Task: estimate the PET-MAD-S 1.6+D3(BJ) (machine-learned potential) result for C3H5Br5NNb (space group Pna21) (on the lattice of C3H5Cl5NNb) (remark: without LO-TO splitting).
Answer: highest Γ-point phonon frequency 3153 1/cm

Task: estimate the HSE result for VTaP2O10 (space group P4mm) (at 4 GPa).
Answer: volume per atom 11.2 A^3/atom

Experiment gives ZrO2 (monoclinic, P21/c) a smallest direct gap of 5.3 eV (electron energy loss spectroscopy).
Task: estimate the HSE06@PBE result for anatase-type ZrO2.
Answer: theoretical minimum vertical band gap 6.122 eV

As measured, unstrained NbAlO4 (C2/m) has a static permittivity of 12 (ceramic, at microwave frequency).
Task: estimate the GGA-PBEsol result for NbAlO4 (space group P2_12_12) (-1% biaxial strain in the (100) plane).
Answer: total (electronic + ionic) dielectric constant 45.9